{"formula": "chalcopyrite CdGeP2", "sg": "I-42d", "case": "+2.4% biaxial strain in the (110) plane", "xc": "LDA", "theoretical E_g^dir [eV]": 0.520, "measured": "unstrained CdGeP2 (I-42d): band gap 1.72 eV"}
{"formula": "BaCaSr2Zn2Bi4", "sg": "Cm", "case": "+3% biaxial strain in the (001) plane, other dimensions held", "xc": "HSE06", "theoretical E_g^dir [eV]": 0.174}